Computed values

We ran HSE06 hybrid DFT on Bi<sub>2</sub>O<sub>2</sub>Se<sub>3</sub>Sr<sub>2</sub> in C2/m and found that its mean first-shell distance ⟨R⟩ for the Bi site is 2.077 angstrom. As measured, Ba2O4Zr (I4/mmm) has a volume of 17.16 Å³/atom (diffraction). We ran LAK on Ruddlesden-Popper Ba<sub>2</sub>O<sub>4</sub>Zr and found that its volume per atom is 17.4 A^3/atom. When CaIrIn in Pnma is calculated with HSE06 hybrid DFT (remark: without LO-TO splitting), the maximum zone-center phonon frequency (no LO-TO splitting) is 207 cm^-1. We ran SevenNet-0 (machine-learned potential) on Mg<sub>4</sub>Pb<sub>3</sub>S<sub>6</sub>Se in R3m and found that its ΔH<sub>f</sub> is -0.95 eV per atom.